Simulation summary

DFT-LDA gives Ta$_4$CN$_3$ (#6) a density of states within about 0.2 eV of the Fermi level of 0.416 states/eV per atom.
optB88-vdW gives Ba$_2$GaNbO$_6$ (#225) (-3% biaxial strain parallel to (111)) an energy relative to the unstrained cell of 28.03 meV/atom and a mean in-plane stress, positive in tension of -11.40 GPa.
DFT (PBEsol) predicts that Pt$_7$Te (#225) has a density of 19.60 g/cm³, a mean distance to the nearest neighbour of 2.818 Å, a lattice constant a of 7.969 Å and a mean distance from the Pt site to its 12 nearest neighbours of 2.818 Å.
EAM (force field) gives Fe$_2$NiPd (#65) (remark: without LO-TO splitting) a top optical phonon of 269 cm⁻¹.
r2SCAN meta-GGA predicts that YGaAl$_3$N$_5$ (#44) (+0.5% biaxial strain parallel to (100)) has a static permittivity of 10.
GW (G0W0 from HSE06) gives rock-salt cesium bromide (#225) a theoretical smallest direct gap of 7.153 eV. In experiments on CsBr (Pm-3m), the band gap is 7.3 eV.
vdW-DF2 gives SrMgZrPt2 (I-4m2) a bulk modulus of 66 GPa.
r2SCAN meta-GGA predicts that wolframite-type MgWO4 (P2/c) (+1.6% biaxial strain in the (001) plane, other dimensions held) has a lowest optical phonon at the zone centre (negative if imaginary) of 89.59 cm⁻¹, a mean electronic relative permittivity of 4.043 and a long-wavelength refractive index (mean over directions) of 2.011. Experiment gives unstrained MgWO4 (P2/c) a refractive index of 2.2027 (at 633 nm, greatest principal value, prism coupler).